| Compound | Space group | System | observed | Functional | Remark | Static permittivity |
|---|---|---|---|---|---|---|
| BeS2 | Pa-3 | - | - | r²SCAN | - | 22.4 |
| Lu₄N₂O₃ | C2/m | - | - | GGA-PBEsol | - | 20.1 |
| Ba₂SiS₂Se₂ | P2₁/m | - | - | r²SCAN | - | 11.1 |
| KBrCl2 | P63/mmc | on the lattice of RbBrCl2 | - | r²SCAN | - | 7.3 |
| ordered In₀.₂₅Ga₀.₅Al₀.₂₅As | R3m | using the InGa₂AlP₄ cell parameters | - | GGA-PBEsol | doubtful | 13.2 |
| post-perovskite magnesium metagermanate | - | +1% (100) biaxial strain | unstrained MgGeO3 (Pbca): static permittivity 6.8 (polycrystal, microwave dielectric measurement) | r²SCAN | - | 26.8 |
| Cs₂TeCl₄I₂ | I4/mmm | pressurized to 3 GPa | - | r²SCAN | - | 8.0 |
| MgCaSi₂N₄ | I4̄ | - | - | r²SCAN | - | 11.6 |
| Ti₃Pt₃Ge₂Pb | I4̄m2 | - | - | r²SCAN | doubtful | 24.6 |
| baddeleyite-type NbNO | P21/c | - | - | r²SCAN | - | 29.9 |
| ordered MgHf₀.₅Ti₀.₅O₃ | R3 | uniaxial strain ∥ [0001]: +1.5%, transverse dimensions constant | - | GGA-PBEsol | - | 22.5 |
| Sn₃Zr₅O₁₆ | P1 | - | - | r²SCAN | - | 20.6 |